DFT results

GGA-PBEsol run on Bi2FeAlO6 (space group R3, #146), +1% equibiaxial strain in (0001) (remark: not the ground state) finished: V/N = 12.0 A^3/atom
GGA-PBE run on ordered Cd0.5Hg0.5S0.5Se0.5 (space group Pmm2, #25) finished: V/N = 28.4 A^3/atom
GFN1-xTB (tight binding) run on Ga2AlAs3 (space group P-4m2, #115), P-4m2 ordering, 44% unlike pairs finished: V/N = 23.2 A^3/atom
WC run on Li2CuCl3 (space group P-3m1, #164) finished: V/N = 16.4 A^3/atom
GGA-PBE run on Mg14AlSb (space group P-6m2) finished: V/N = 22.5 A^3/atom
LDA run on low quartz (silicon dioxide) finished: V/N = 11.4 A^3/atom; vs experiment: volume = 12.62 Å³/atom (diffraction)
GFN1-xTB (tight binding) run on Ga3P2As (space group P3m1, #156), +0.8% equibiaxial strain in (0001) finished: V/N = 23.2 A^3/atom
GGA-PBEsol run on MnFeNi6 (space group P4/mmm), at 10 GPa finished: V/N = 10.3 A^3/atom